compound; space group; system; measured; functional; remark; top zone-centre optical mode [cm^-1]
ordered Ba0.5Sr0.5InN; Imma; -; -; PET-OMAD-S (machine-learned potential); without LO-TO splitting; 575
Al3Cu2PtZr3; P-62m; -; -; EAM (force field); "doubtful: it relaxed to a cell whose proportions differ from the given one's by over 8%; without LO-TO splitting"; 336
B5N2As3; R3m; -; -; SevenNet-0 (machine-learned potential); "doubtful: it relaxed to a cell whose proportions differ from the given one's by over 8%; without LO-TO splitting"; 1076
MgPdAgIn; F-43m; -; -; GGA-PBEsol; without LO-TO splitting; 232
CuHfZr2; P4/mmm; -; -; GGA-PBEsol; without LO-TO splitting; 181
Sr2AuBiO6; C2/m; +1.6% biaxial strain in the (010) plane, other dimensions held; -; GGA-PBEsol; without LO-TO splitting; 637
In4P2AsSb; P3m1; -1% biaxial strain in the (0001) plane; -; r²SCAN; without LO-TO splitting; 322
BaCaO6RaTe; F-43m; -; -; GGA-PBEsol; without LO-TO splitting; 724
orthorhombic MgN2Si; Pna2_1; ε_biax = +2.25% in the (100) plane; unstrained MgN2Si (wurtzite-derived orthorhombic, Pna21): highest zone-centre phonon = 1026 cm⁻¹ (powder, Raman); r²SCAN; without LO-TO splitting; 931
Cu3Ga3Se8Si; P-4; -; -; GGA-PBEsol; without LO-TO splitting; 411
CsCl-type InPd; -; +2% biaxial strain parallel to (111), zero out-of-plane strain; -; HSE; without LO-TO splitting; 134
AgScSeTe; R-3m; -; -; PET-OMat-S (machine-learned potential); without LO-TO splitting; 212
MoSi2-type AlAu2; I4/mmm; -; -; MACE-MPA-0 (machine-learned potential); without LO-TO splitting; 173
ordered Ta0.6Nb0.4; R-3m; lattice parameters set to Ta3Mo2 values; -; HSE; without LO-TO splitting; 204
ordered AlP0.25As0.25Sb0.5; P3m1; -; -; r²SCAN; without LO-TO splitting; 427
ISeY; Pmmn; -; -; rVV10; without LO-TO splitting; 193